DFT results

According to GGA-PBEsol, orthorhombic MgCrO3 (Cmcm, #63) has an energy of formation of -2.17 eV per atom.

At the PET-OMat-S (machine-learned potential) level, La4Sc4Ge4CN (Cmmm) (+1.6% uniaxial strain along [100]) shows an energy relative to the unstrained cell of 2.980 meV/atom and a uniaxial stress, positive in tension of 2.590 GPa.

At the SevenNet-l3i5 (machine-learned potential) level, hexagonal Zr4SnC2Se (P-6m2, #187) (-2.25% isotropic strain within the (0001) plane) shows an energy relative to the unstrained cell of 13.22 meV/atom and a mean in-plane stress, positive in tension of -5.627 GPa.

At the HSE06+D3 level, rhombohedral MoS2 (remark: doubtful) shows a mean electron mass of 0.60 electron masses. Measurements on MoS2 (P63/mmc) find an electron mass of 0.85 m_e (approximate, electron-doped surface layer, density of order 1e13 cm-2, ARPES).

According to optPBE-vdW, monoclinic Co2Ag2CuRu (C2/m, #12) has a net moment of 0.78 μB per atom.

At the WC level, monoclinic TiAsTe4 (P2/m, #10) shows a density of states within about 0.2 eV of the Fermi level of 0.512 states/eV per atom.

At the PBEsol+D3(BJ) level, antifluorite Mg2C (under uniaxial strain of +1% in the [111] direction) shows a volume of 12.9 Å³ per atom.

At the HSE level, calcium ferrite-type CaAl2O4 (-3% isotropic strain within the (001) plane) shows a computed band gap of 6.53 eV.

At the GGA-PBEsol level, hexagonal UAu2 (P6/mmm, #191) (remark: not the ground state) shows a density of states within about 0.2 eV of the Fermi level of 1.695 states/eV per atom, a mean Fermi velocity of 1.828 10⁵ m/s, a spin polarisation near the Fermi level of 71.46 % and a largest spin moment on one atom of 1.871 μB. When it is measured, the ordered moment is 1 μB (for U, 2 K, magnetometry and neutron diffraction).

According to EAM (force field), tetragonal Ti6MoFe (I4/mmm, #139) has a lowest optical phonon at the zone centre (negative if imaginary) of 129.2 cm⁻¹.

According to r²SCAN, Cu2In2Te3S (C2) (+2.4% uniaxial strain along [001], other dimensions held) has a computed smallest direct gap of 0.328 eV.

According to HSE06+D3, rhombohedral C4Cl3CoO4Ge (R3, #146) has a computed band gap of 4.67 eV.

At the r²SCAN level, rhombohedral Hf3NbC2N2 (R-3m, #166) shows a volume of 11.7 Å³ per atom.

According to evGW@r2SCAN, orthorhombic PtSeO4 (Cmcm, #63) (at 2.5 gigapascals) has a computed band gap of 1.72 eV.

At the PET-OMat-S (machine-learned potential) level, orthorhombic Ag5Al6 (Immm, #71) (at 6 gigapascals) (remark: doubtful: it relaxed to a cell whose proportions differ from the given one's by over 8%) shows a volume of 16.3 Å³ per atom.

According to r²SCAN, orthorhombic PbSn2HgSe4 (Imma, #74) (Imma-type order, 62% pairs of dissimilar atoms) (remark: doubtful) has a density of states within about 0.4 eV of the Fermi level of 0.243 states/eV per atom.

At the SevenNet-0+D3(BJ) (machine-learned potential) level, orthorhombic WMo3S6Se2 (Imm2, #44) shows a lowest optical phonon at the zone centre (negative if imaginary) of 24.67 cm⁻¹.

At the r²SCAN level, orthorhombic Ag2InAsS4 (Fmm2, #42) (remark: doubtful: the cells may differ in a second way, such as a distortion that only some of them made, so their differences needn't come from the stated change) shows an energy relative to the I-4 order of -20.94 meV/atom.

At the r2SCAN+rVV10 level, orthorhombic FeC4O4 (Ibam, #72) (under uniaxial strain of +1% in the [100] direction) shows a longest distance from O to its first shell of neighbours of 1.152 Å and a mean transverse strain of -0.149 %.

At the r²SCAN level, orthorhombic Pd3S (Cmcm, #63) (+2% isotropic strain within the (010) plane) shows a volume of 16.1 Å³ per atom.

At the HSE level, tetragonal Ca4Zn2N2BiSb (P4/mmm, #123) (P4/mmm-type order, 0% pairs of dissimilar atoms) (remark: doubtful: it includes the strain energy of another functional's geometry) shows an energy relative to the I4/mmm order of -1.634 meV/atom.

At the LAK level, tetragonal V5Ru4Pt (P4/mmm, #123) (remark: doubtful: it includes the strain energy of another functional's geometry) shows an energy of formation of -0.37 eV per atom.

At the PBEsol+D3(BJ) level, Ga3B3As4P2 (P3m1) (remark: doubtful: the gap is so narrow that the bands may be crossed or inverted) shows a computed band gap of 0.14 eV.

According to PBEsol+U, Na2NiSnO4 (P2/m) (spins 120° spiral) has a largest spin moment on one atom of 1.677 μB and an energy relative to the parallel start of -3.316 meV per Ni atom.